crystal & space group & case & lab value & method & remark & result \\
\hline
monoclinic ordered Hf0.5Ti0.5O2 & P2_1 & neutral oxygen vacancy defect (site 1 of 4), 24-atom cell, chemical potentials of the pure elements & - & DFT-PBEsol & - & ΔE_f 5.65 eV \\
CuAu-I ordered InGaAs2 & P-4m2 & Ge substituting for Ga, under +1.5% of biaxial strain in the (001) plane, 25% Ge & - & DFT (LDA) & - & calculated ε(lowest unoccupied) − ε(highest occupied) 0.000 eV \\
orthorhombic GeS & Pnma & - & - & DFT-r2SCAN & - & electron band mass 0.32 m0 \\
monoclinic Mo4S5SeTe2 & Cm & atomically thin sheet, 1L nanosheet & - & r2SCAN+D3(BJ) & - & energy of cleavage 0.43 J m⁻² \\
WMoSTe3 & C2/m & sheet, 1 layer & - & DFT (LDA) & - & energy of cleavage 0.23 J m⁻² \\
tetragonal ScCdZnCuS4 & I-4 & - & - & DFT-PBEsol & doubtful & hole effective mass (harmonic mean over directions) 2.339 m0 \\
InGaSSe & R3m & - & - & HSE06@PBE & - & calculated band-gap energy 1.35 eV \\
monoclinic VHfS4 & P2/m & atomically thin sheet, 1L nanosheet & - & DFT-PBE & - & density of states within about 0.2 eV of the Fermi energy 0.429 states/eV per atom; spin polarisation near the Fermi level 92.61 %; maximum site-projected spin moment 1.287 μ_B \\
GaAl2Sb3 & Cm & (010) surface, 19.6 Å film & - & DFT-PBE & - & E_vac − E_CBM 4.07 eV \\
tetragonal WCaBa2O6 & I4/m & - & a = 5.937, c = 8.402 Å (diffraction) & DFT-r2SCAN & - & cell length a 5.928 angstrom; c-axis length 8.440 angstrom; mass density 6.657 g/cm^3; avg. NN distance r_NN 2.141 angstrom; mean bond length at the Ba site for 12-fold coordination 2.980 angstrom \\
PdS2 & Pbca & Au substituting for Pd, 1 in 8 & - & DFT (LDA) & doubtful & density of states within about 0.4 eV of the Fermi energy 0.324 states/eV per atom \\
SrCdAlSi2 & P3m1 & (11-20) surface, 8.6 Å film & - & DFT-PBE & - & surface energy 0.72 J m⁻² \\
YInSc4AlN7 & Imm2 & - & - & DFT-PBE & - & hole effective mass (harmonic mean over directions) 0.429 m0 \\
monoclinic Zr6CN5(100) surface & C2/m & 14.5 Å slab & - & DFT (LDA) & - & calculated band-gap energy 0.00 eV \\
hexagonal Cu5Ca & P6/mmm & sodium-on-calcium substitution, 1 in every 6 substituted & - & DFT-PBEsol & - & density of states within about 0.4 eV of the Fermi energy 0.372 states/eV per atom \\
CdMgZn2Se2Te2 & Cmm2 & - & - & PET-OMAD-S+D3(BJ) (machine-learned potential) & - & atomic volume 26.7 Å³/atom \\
orthorhombic RhCeAs(010) surface & Pnma & 4.3 Å slab & - & DFT (LDA) & - & avg. NN distance r_NN 2.443 angstrom; extent of the slab's atomic coordinates along the surface normal 2.647 angstrom; shortest nearest-neighbor distance 2.395 angstrom \\
monoclinic ZrHfSr2S5O & Cm & - & - & MACE-MPA-0 (machine-learned potential) & - & formation enthalpy -2.02 eV per atom \\
TaNbO5 & Immm & W substituting for Nb, 1 in 4 & - & DFT-PBE & - & calculated largest energy gap near the Fermi level 1.806 eV; calculated ε(lowest unoccupied) − ε(highest occupied) 0.000 eV \\
hexagonal MoHfN2(11-20) surface & P-6m2 & 8.8 Å slab & - & AM05 & - & workfunction 3.97 eV \\
PdMnGe & - & (10-10)-oriented film, approx. thickness 10 Å, Pt instead of the outermost Pd & - & DFT (LDA) & - & net magnetic moment μ 1.14 μB per atom \\
orthorhombic In2ScYN4 & Pmm2 & - & - & SCAN & - & calculated band-gap energy 1.86 eV \\
hexagonal HgCaP & P-62m & - & - & PBE+D3(BJ) & - & density of states within about 0.4 eV of the Fermi energy 0.385 states/eV per atom \\
monoclinic Cs2O6BrCl(010) surface & Cm & 9.6 Å slab & - & HSE06@PBE & - & calculated band-gap energy 5.79 eV \\